| formula | symmetry | theory | computed band gap [eV] | experiment |
|---|---|---|---|---|
| Na₃Mn₂CrTe₆ | C2/m, No. 12 | HSE | 0.00 | - |
| CuAsBrCl6 | P1 | HSE | 2.21 | - |
| TlMnP3O9 | Pnma | HSE | 5.25 | - |
| KFe(HSO4)(SO4)·2H2O | P1 | HSE | 4.26 | - |
| half-Heusler LiAlSn | F-43m | r²SCAN | 0.34 | - |
| MnS2 | P21/c | HSE | 1.66 | MnS2 (Pa-3): band gap 2.0 eV (approximate value quoted from Zhou et al.) |
| CaEuAl₃O₇ | P2₁, No. 4 | HSE | 3.22 | - |
| Tl₃Mg₂PaSe₆ | C2/m, No. 12 | HSE | 1.79 | - |